DFT results

| Crystal | Symmetry | Case | Theory | Remark | Result | expt. |
|---|---|---|---|---|---|---|
| A15 Cr<sub>3</sub>Ge | - | - | DFT (PBEsol) | - | density 8.18 g/cm³; states at Fermi level 0.75 per eV per atom | density 7.28 g/cm³ (cubic) |
| tetragonal PdPt<sub>4</sub>Si(105) surface | I4/mcm, tetragonal | - | DFT (r2SCAN) | - | surface energy 1.7 J/m² | - |
| NiAs-type manganese monoarsenide | - | - | DFT (r2SCAN) | - | largest atomic moment 3.73 μB; magnetisation 1.23 T; size of the spin polarisation at Fermi level 7 %; lead of parallel spins over the best other order 75 meV per magnetic atom | ordered moment 3.4 μB (NiAs type, for Mn), saturation magnetisation 0.842 T (298 K) |
| tetragonal AcThNi<sub>4</sub> | P4/nmm, tetragonal | - | DFT (r2SCAN) | - | energy of formation -0.3 eV per atom | - |
| monoclinic LiBiO<sub>3</sub> (lithium bismuthate) | C2/m, monoclinic | - | r2SCAN+rVV10 | - | energy above competing phases 37 meV/atom | - |
| cubic Ca<sub>3</sub>PCl<sub>3</sub> | Pm-3m, cubic | - | r2SCAN+rVV10 | - | volume 26 Å³ per atom | volume 26.22 Å³/atom (diffraction) |
| −2% strained F-Si(O)(O)-O-Si-CH<sub>3</sub> dimer | - | - | DFT (PBE) | - | strain and crowding energy 0.67 eV per dimer; ionisation energy 4.99 eV | - |
| tetragonal LiMgBN<sub>2</sub> | P4/nmm, tetragonal | - | HSE06+D3 | - | volume 13 Å³ per atom | - |
| Cu<sub>2</sub>O grown in a hydrogen ambient (10^−2 bar, 1100 °C, anion share 0.6) with Na at a doping level of 10^20.7 cm⁻³ and given a post-growth anneal at 600 °C | - | - | VASP (PBEsol) | hydrogen from H2 or its compound with the anion, whichever gives it the lower chemical potential | acceptor level 0.145 eV | - |
| orthorhombic BaBi<sub>2</sub>(010) surface | Cmcm, orthorhombic | - | r2SCAN+rVV10 | - | surface energy 0.7 J/m² | - |
| α-quartz SiO2 | P3221 | - | DFT (r2SCAN) | - | net moment 0.0 μB per atom | - |
| hexagonal ThRu<sub>3</sub>B<sub>2</sub>(10-11) surface | P6/mmm, hexagonal | - | DFT (r2SCAN) | - | surface energy 2.1 J/m² | - |
| rhombohedral GdMg<sub>2</sub>Ni<sub>9</sub> | R-3m, rhombohedral | - | DFT (r2SCAN) | - | energy of formation -0.2 eV per atom | - |
| orthorhombic ThRuIn(210) surface | Pnma, orthorhombic | - | PET-MAD, on structures that it relaxed and DFT didn't | on (210), nearest to Ru and Th | energy of CH4's fragments side by side by a learned potential, which relaxed the structures -0.23 eV | - |
| orthorhombic ThSi (thorium monosilicide) | Cmcm, orthorhombic | (111) surface plane | DFT (PBE) | - | work function 3.4 eV | - |
| tetragonal Lu<sub>2</sub>CoGa<sub>8</sub> | P4/mmm, tetragonal | - | DFT (r2SCAN) | - | net moment 0.0 μB per atom | - |
| hexagonal Y<sub>2</sub>Fe<sub>2</sub>Br | P-6m2, hexagonal | - | DFT (r2SCAN) | the magnetic order is undecided | largest atomic moment 1.61 μB; magnetisation 0.00 T; size of the spin polarisation at Fermi level 0.0 %; lead of parallel spins over the best other order -1 meV per magnetic atom | - |
| trigonal ScGaSeS<sub>2</sub> | P-3m1, trigonal | - | r2SCAN+rVV10 | - | density 3.73 g/cm³; energy above competing phases 30 meV/atom; cohesive energy 4.65 eV/atom | - |
| rhombohedral UAs (uranium monoarsenide) | R-3m, rhombohedral | - | DFT (r2SCAN) | - | volume 26 Å³ per atom | UAs (Fm-3m): volume 23.96 Å³/atom (diffraction) |
| rhombohedral BaMgGa<sub>2</sub>C<sub>6</sub> | R3m, rhombohedral | - | DFT (r2SCAN) | - | net moment 0.0 μB per atom | - |
| orthorhombic Ho<sub>4</sub>NiBi<sub>3</sub> | Pmm2, orthorhombic | spin-unpolarized | DFT (r2SCAN) | - | energy of formation -0.7 eV per atom | - |
| rhombohedral MgPd<sub>2</sub>Ga<sub>2</sub>Sn | R3m, rhombohedral | - | DFT (LDA) | - | energy of formation -0.5 eV per atom | - |
| Ag3SBr | Fmm2 | - | DFT (PBEsol) | - | net moment 0.0 μB per atom | - |
| scheelite-type silver pertechnetate | - | - | DFT (r2SCAN) | - | net moment 0.0 μB per atom | - |